Computed values

At the DFT (r2SCAN) level, the K-Cu-Au compound KCu2Au3 (P6/mmm) shows a volume of 19 Å³ per atom.
According to r2SCAN+rVV10, KMnSbF6 (C2/m) has a volume of 18 Å³ per atom.
At the DFT (r2SCAN) level, lithium strontium nitride (Li4SrN2) (P4_2/mnm) shows a volume of 11 Å³ per atom.
At the r2SCAN+rVV10 level, Li4Ca3V2N6 (C2/m) shows a volume of 12 Å³ per atom.
At the r2SCAN+rVV10 level, PbIBr (Pnma) shows a volume of 33 Å³ per atom.
In experiments on Ba2YGaTe5 (Cmc21), the volume is 34.73 Å³/atom (153 K, diffraction). At the DFT (r2SCAN) level, barium yttrium gallium telluride (Ba2YGaTe5) (P-1) shows a volume of 36 Å³ per atom.
At the r2SCAN+U level, K2CoCl2F4 (C2/m) shows a volume of 19 Å³ per atom.
At the r2SCAN+rVV10 level, lithium yttrium iodide (Li3YI6) (C2) shows a volume of 33 Å³ per atom.